DFT results

Q: What does r2SCAN give for RbW2O6 in R3m?
A: The atomic volume is 15.2 Å3/atom.

Q: What does r2SCAN give for YAgTeS in No. 4?
A: The magnetization M is 0.00 μ_B/atom.

Q: What does r2SCAN+rVV10 give for AgCuCdSiS₄ in No. 82?
A: The E_form of the lowest-energy stoichiometric antisite pair is 0.17 eV.

Q: What does r2SCAN+rVV10, against HSE06's band edges give for an As_Se center in ordered Sb₂Se₂.₂₅S₀.₇₅ in No. 2?
A: The distance of the deepest charge transition level from the closer band edge is 0.64 eV, the position of the defect's donor level below E_CBM is 0.85 eV and the acceptor transition level of the dopant relative to the valence-band maximum is 0.64 eV.

Q: What does r2SCAN give for PbSi₇ in No. 215?
A: The G is 55 GPa and the Young's modulus is 135 GPa.

Q: What does r2SCAN give for CuGePS in No. 160?
A: The magnetization M is 0.00 μ_B/atom.

Q: What does r2SCAN give for Ba2PtO3 in Immm?
A: The G is 50 GPa and the Young's modulus is 128 GPa.

Task: estimate the r2SCAN+rVV10, against HSE06's band edges result for a Tc_V center in V₂O₅ in No. 62.
Answer: position of the defect's donor level below E_CBM 1.00 eV and distance of the deepest charge transition level from the closer band edge 1.63 eV

Task: estimate the r2SCAN+U result for PbMg₄Fe₃P₁₆O₄₈ in No. 2.
Answer: bulk modulus B0 63 GPa

Q: What does r2SCAN give for defect chalcopyrite HgGa₂Se₄?
A: The E_form of the lowest-energy stoichiometric antisite pair is 0.53 eV.

Task: estimate the r2SCAN result for ZrNiGa in No. 189.
Answer: atomic volume 15.5 Å3/atom

Task: estimate the r2SCAN+rVV10 result for Cs₁₅SrTa₈I₄₈ in No. 5 (remark: the magnetic order is undecided).
Answer: maximum atomic magnetic moment μ_max 0.94 Bohr magnetons, spontaneous magnetization 0.03 T, magnitude of the spin polarization at the Fermi level 100 % and energy gain of the FM state over the most stable alternative spin configuration 2 meV per magnetic atom

Q: What does r2SCAN give for LaHfSbO₆ in No. 149?
A: The particle elongation (Gibbs–Wulff construction) is 1, the Wulff shape flatness is 1.13, the average surface energy of the equilibrium crystal shape is 1.09 J/m2, the 5 nm particle formation energy is -2.832 eV/atom and the Wulff crystal sphericity is 0.91.

Q: What does r2SCAN give for Mg₆MnO₈ in No. 225?
A: The magnetization M is 0.00 μ_B/atom.

Experimentally, Rb2HgO2 (I4/mmm) has a volume of 24.20 Å³/atom (diffraction).
Q: What does r2SCAN give for Rb₂HgO₂ in No. 139?
A: The atomic volume is 24.4 Å3/atom.

Q: What does derived from HSE06, and from the study of doping limits (r2SCAN+rVV10, against HSE06's band edges) give for Cu₂Hg₃S₄ in No. 14?
A: The doping-limit window width is 0.75 eV.

Q: What does r2SCAN give for interstitial Co in Ca2NiPtP2 in Pmc21?
A: The change in total magnetization of the cell upon insertion of one Co atom is 0.63 Bohr magnetons.

Q: What does r2SCAN+rVV10 give for Cs4ZrTe4 in C2/c?
A: The density ρ is 4.15 g/cm^3, the decomposition energy ΔEd (compound minus competing phases) is -25 meV per atom and the cohesive energy (E_coh) is 3.41 eV/atom.

Task: estimate the r2SCAN+rVV10 result for BiS₂ in No. 12.
Answer: density ρ 6.29 g/cm^3, decomposition energy ΔEd (compound minus competing phases) 11 meV per atom and cohesive energy (E_coh) 3.27 eV/atom

Task: estimate the r2SCAN result for the (100) surface of La16SnSi11 in P-4 (remark: perhaps lowered by a distortion).
Answer: E_surf 1.00 J/m2

Task: estimate the r2SCAN result for the (101) TaRh surface in No. 123.
Answer: vacuum work function 4.42 eV

Q: What does r2SCAN give for Th₂C in No. 166?
A: The density ρ is 10.57 g/cm^3 and the cohesive energy (E_coh) is 6.76 eV/atom.

Task: estimate the r2SCAN result for BiSb₂Te₃ in No. 164.
Answer: G 15 GPa and Young's modulus 37 GPa

Q: What does RPBE give for the (100) Gd₃InN surface in No. 221 (remark: on the Gd2N side of (100), with the saddle 0.59 eV below the gas)?
A: The dissociative adsorption barrier of gas-phase N₂ (RPBE) is 0.00 eV.

Task: estimate the RPBE result for the (011̄5) Fe₂Co₂Al surface in No. 166.
Answer: ΔE_COOH* (RPBE) -0.87 eV, ΔE_HCOO* (RPBE) -1.28 eV and E_ads(COOH) − E_ads(HCOO) (RPBE) 0.408 eV

Q: What does r2SCAN give for CuZn₄Sn₃P₁₆O₄₈ in No. 1 (remark: the magnetic order is undecided)?
A: The maximum atomic magnetic moment μ_max is 0.74 Bohr magnetons, the spontaneous magnetization is 0.01 T and the energy gain of the FM state over the most stable alternative spin configuration is 0.0 meV per magnetic atom.

Q: What does HSE06 give for Ag₁₆BiAl₇B₈O₃₂ in No. 82?
A: The formation enthalpy is -1.65 eV/atom.

When Zr2Ni (I4/mcm) is measured, the density is 7.234 g/cm³ (single crystal, 293 K).
Q: What does r2SCAN give for C16 Zr₂Ni?
A: The density ρ is 7.29 g/cm^3, the decomposition energy ΔEd (compound minus competing phases) is -1 meV per atom, the cohesive energy (E_coh) is 5.65 eV/atom and the total DOS at the Fermi energy is 0.95 per eV per atom.

Task: estimate the r2SCAN result for AlSnO₃ in No. 162.
Answer: bulk modulus B0 117 GPa

Task: estimate the r2SCAN result for GaTaO₃ in No. 12.
Answer: electron effective mass 1.18 m_e

Task: estimate the r2SCAN result for a dilute Cu solute in Ti4CN3 in Pm-3m.
Answer: enthalpy of dissolution per Cu atom 2.48 eV, Cu dissolution enthalpy under solute-saturated conditions 2.48 eV, relaxation volume of the Cu solute 0.7 Å^3 and heat of solution at saturation minus that from the element 0.00 eV

Task: estimate the r2SCAN+U result for the (010) double perovskite Ca₂FeWO₆ surface.
Answer: H adsorption energy at an anion site -0.05 eV